Computed values

formula  symmetry  lab value  method  result
rock-salt CaS  Fm-3m  band gap = 4.4 eV (indirect)  optB86b-vdW  calculated band gap E_g 2.30 eV
OsTe2  Pa-3  volume = 21.81 Å³/atom (diffraction)  r2SCANh  volume 22.0 Å³ per atom
zinc-blende ZnS  F-43m  volume = 20.51 Å³/atom (diffraction)  OFR2  volume 19.2 Å³ per atom
inverse spinel Fe2NiO4  Imma  Fe2NiO4 (trevorite, Fd-3m): formation enthalpy = -258.1 kcal/mol  PBE+U  E_f -1.56 eV/atom